DFT results

- Be3GePN5 (space group P-4): r2SCAN meta-GGA atomic volume 8 Å3/atom
- monoclinic V4NiMg3P16O48 (space group P2, monoclinic): r2SCAN+U atomic volume 12 Å3/atom
- Na2LiAlH6 (space group P21/c): r2SCAN meta-GGA atomic volume 10 Å3/atom
- triclinic NiCs2Te2S (space group P-1, triclinic): r2SCAN+rVV10 atomic volume 34 Å3/atom
- Hg3Ti5Br10 (space group P3m1): rev-vdW-DF2 atomic volume 24 Å3/atom
- trigonal GaPbF7 (space group P3_121, trigonal): r2SCAN meta-GGA atomic volume 15 Å3/atom
- hexagonal GaTl2Hf4N2 (space group P-6m2, hexagonal): r2SCAN meta-GGA atomic volume 17 Å3/atom
- orthorhombic GaCsSb2 (space group Cmme, orthorhombic): r2SCAN+rVV10 atomic volume 37 Å3/atom
- tetragonal Ni20KN4 (space group P4/mmm, tetragonal): r2SCAN meta-GGA atomic volume 12 Å3/atom
- tetragonal TiBaN2 (space group P4/nmm, tetragonal): r2SCAN+rVV10 atomic volume 16 Å3/atom
- triclinic Zr3HfO8 (space group P1, triclinic): r2SCAN meta-GGA atomic volume 11 Å3/atom
- triclinic lanthanum gallium garnet (La3Ga5O12) (space group P1, triclinic): r2SCAN meta-GGA atomic volume 12 Å3/atom
- rhombohedral PtCdO3 (space group R-3, rhombohedral): r2SCAN meta-GGA atomic volume 12 Å3/atom
- tetragonal PdRuFe6 (space group P4mm, tetragonal): r2SCAN meta-GGA atomic volume 12 Å3/atom
- rhombohedral Zr2BN (space group R-3m, rhombohedral): r2SCAN meta-GGA atomic volume 13 Å3/atom
- orthorhombic Sn3PbO8 (space group Cmmm, orthorhombic): r2SCAN+rVV10 atomic volume 12 Å3/atom
- orthorhombic Na2GeSiS4 (space group Pmn2_1, orthorhombic): HSE06 hybrid DFT atomic volume 24 Å3/atom
- tetragonal HgW3V2 (space group P4/nmm, tetragonal): r2SCAN meta-GGA atomic volume 16 Å3/atom
- trigonal In2Ti2O (space group P-3m1, trigonal): r2SCAN+rVV10 atomic volume 16 Å3/atom
- chalcopyrite zinc tin arsenide: HSE06 hybrid DFT atomic volume 26 Å3/atom; vs experiment: volume 25.04 Å³/atom (diffraction)
- rhombohedral IrSr2Si (space group R3m, rhombohedral): r2SCAN+rVV10 atomic volume 31 Å3/atom
- RbZn3RhSe5 (space group R3m): HSE06 hybrid DFT atomic volume 23 Å3/atom
- tetragonal KBa2O5As (space group I4/mcm, tetragonal): HSE06 hybrid DFT atomic volume 18 Å3/atom
- type-I clathrate Ge (space group Pm-3n): r2SCAN meta-GGA atomic volume 26 Å3/atom; vs experiment: Ge (Fd-3m): volume 22.64 Å³/atom (298 K, diffraction)
- cubic RbCsTe (space group F-43m, cubic): r2SCAN+rVV10 atomic volume 55 Å3/atom
- triclinic Ca11Tl2Ge17O48 (space group P1, triclinic): HSE06 hybrid DFT atomic volume 12 Å3/atom
- orthorhombic SnRb2O2 (space group P2_12_12_1, orthorhombic): r2SCAN meta-GGA atomic volume 24 Å3/atom; vs experiment: volume 24.10 Å³/atom (diffraction)
- cubic RuBiS (space group P2_13, cubic): r2SCAN meta-GGA atomic volume 19 Å3/atom
- Cs5Cd4As2Te2I3 (space group Pmmm): r2SCAN+rVV10 atomic volume 38 Å3/atom
- Ru3Si (space group P4/mmm): r2SCAN meta-GGA atomic volume 13 Å3/atom
- triclinic Sn3AlPt4Te4 (space group P1, triclinic): r2SCAN+rVV10 atomic volume 23 Å3/atom
- triclinic Ba5Sr2O9 (space group P-1, triclinic): r2SCAN meta-GGA atomic volume 19 Å3/atom